Calculated properties

When the (11-21) surface of ScPt2B (space group P6222) is calculated with r2SCAN, the γ_surf is 1.86 J/m^2.
We ran r2SCAN on orthorhombic Sc2TaN3 (space group Pnma, no. 62) (remark: 98% if the elements aren't told apart) and found that its percentage of total facet area from the dominant form in the equilibrium morphology is 63 %.
We ran r2SCAN+D4 on trigonal antimony telluroiodide (space group P3m1, no. 156) and found that its V/N is 36.9 Å^3/atom. When SbTeI (C2/m) is measured, the volume is 34.63 Å³/atom (diffraction).
We ran r2SCAN, against HSE06's band edges on the point defect Zn_i in orthorhombic bismuth tantalate (space group Pnna, no. 52) and found that its defect donor level below the conduction band edge is 1.14 eV and its trap depth of the deepest defect level, relative to the nearest band edge is 1.14 eV.
We ran r2SCAN on tetragonal PdAu6Zn2 (space group P42/mnm, no. 136) and found that its net magnetic moment μ is 0.00 Bohr magnetons per atom.
When SmNbO4 (space group C2/c) is calculated with r2SCAN, the effective static dielectric constant seen by a point charge is 18.6.
We ran r2SCAN+rVV10 on tetragonal Sr2Au2Hg (space group P4/mbm, no. 127) and found that its V/N is 27.3 Å^3/atom.
When orthorhombic Pt3In2Bi (space group Cmcm, no. 63) is calculated with r2SCAN+rVV10, the shear modulus of elasticity is 38 GPa and the Young's modulus is 104 GPa.